Task: estimate the PBE0 result for the gallium aluminum antimonide Ga₂AlSb₃ [Cc].
Answer: calculated E_gap 1.63 eV

Task: estimate the r²SCAN result for TiTaRu₂ intermetallic [Fm3̄m].
Answer: formation energy from the elements -0.60 eV atom⁻¹

Q: What does MACE-MPA-0 (machine-learned potential) give for ordered Mg₀.₂₅Cd₀.₇₅Se [P3m1]?
A: The c44 is 12.24 GPa.

Task: estimate the WC result for Fe₂Ga intermetallic [Cmmm] (at a pressure of 12 GPa).
Answer: total magnetic moment per atom 0.00 μB per atom

Task: estimate the GGA-PBE result for WC-type ZrTe (+0.75% isotropic strain within the (0001) plane).
Answer: lattice strain perpendicular to the (0001) planes -0.650 %

Q: What does GGA-PBE give for MgCu₂ intermetallic [Fd3̄m] (at a pressure of 5 GPa)?
A: The DOS near E_F (about ±0.2 eV) is 0.406 states/eV per atom.

Q: What does GGA-PBE give for CoAuIn₂ intermetallic [Cmmm]?
A: The volume per atom is 20.6 Å3/atom.

Task: estimate the r²SCAN result for matlockite-type YOCl ([001]–[100] shear strain: +2.25%).
Answer: min. optical phonon freq. at Γ (imag. as negative) 98.60 cm^-1, mean clamped-ion dielectric constant 3.978 and zero-frequency electronic refractive index (directional average) 1.995

Q: What does r²SCAN give for Cu₃In₄ intermetallic [I4/mmm] (+1.5% isotropic strain within the (100) plane)?
A: The volume per atom is 19.5 Å3/atom.

Task: estimate the vdW-DF result for ordered Al₂S₁.₅Se₁.₅ [P2/m] (remark: doubtful).
Answer: m_e* 0.32 m₀

Q: What does GGA-PBE give for ordered Hf₀.₅Zr₀.₅C [P4/mmm]?
A: The DOS near E_F (about ±0.2 eV) is 0.132 states/eV per atom, the intraband plasma frequency ω_p (isotropic average) is 3.179 eV, the intraband plasma frequency ω_p (E ∥ ab) is 3.146 eV, the c-axis Drude plasma frequency is 3.243 eV, the directionally averaged resistivity–mean free path product is 30.76 10⁻¹⁶ Ω m² and the ρ_0λ within the basal plane is 31.93 10⁻¹⁶ Ω m².

Task: estimate the GGA-PBE result for the cobalt silicide Co₂Si [Fm3̄m] (remark: without LO-TO splitting).
Answer: highest optical phonon frequency at Γ 414 cm^-1

Q: What does GFN1-xTB (tight binding) give for a 2D form of ordered W₀.₅Mo₀.₅S₂ (+0.75% in-plane uniaxial strain perpendicular to the shortest lattice vector)?
A: The E_strain is 0.494 meV/atom and the uniaxial membrane stress (negative in compression) is 0.685 N/m.

Q: What does MACE-MPA-0 (machine-learned potential) give for α-Sc?
A: The volume per atom is 24.3 Å3/atom.
In experiments on Sc (P63/mmc), the volume is 25.00 Å³/atom (diffraction).

Task: estimate the LDA+U result for Pb2SnTiO6 [P4mm] (started as Cm).
Answer: E − E(P4mm) 0.00 meV/atom

Q: What does GGA-PBE give for Ti2CrN3 [Immm] (+3% shear strain between [100] and [010])?
A: The total magnetic moment per atom is 0.33 μB per atom.

Task: estimate the GGA-PBEsol result for Ni₃Ag intermetallic [Cmmm].
Answer: min. optical phonon freq. at Γ (imag. as negative) 82.34 cm^-1

Q: What does r²SCAN give for AgHF₂ [R3̄m] (same cell size and shape as NaHF₂)?
A: The calculated E_gap is 1.66 eV.

Q: What does GGA-PBEsol give for ordered Cd₀.₂₅Zn₀.₇₅O [R3m]?
A: The min. optical phonon freq. at Γ (imag. as negative) is 40.30 cm^-1.

Q: What does DFT-LDA give for ZrAg intermetallic [R3̄m]?
A: The formation energy from the elements is 0.04 eV atom⁻¹.

Task: estimate the GGA-PBEsol result for ordered In₀.₇₅Al₀.₂₅N [Cm] ((001) biaxial strain, ε_∥ = +1.5%, ε_⊥ = 0).
Answer: m_e* 0.05 m₀

Task: estimate the r²SCAN result for the gallium niobium oxide GaNbO₄ [Cmmm] (remark: doubtful: it includes the strain energy of another functional's geometry).
Answer: formation energy from the elements -2.53 eV atom⁻¹

Q: What does GGA-PBE give for ordered Mg₀.₂Zn₀.₈O [Cm] ((100) biaxial strain, ε_∥ = -3.6%, ε_⊥ = 0)?
A: The calculated smallest valence-to-conduction band gap at the same k-point is 1.154 eV.
As measured, Mg0.2Zn0.8O (alloy, Fm-3m) has a smallest direct gap of 4.73 eV (film, abstract says band gap).

Q: What does GGA-PBEsol give for NaHNb2O6 [R3]?
A: The calculated E_gap is 2.88 eV.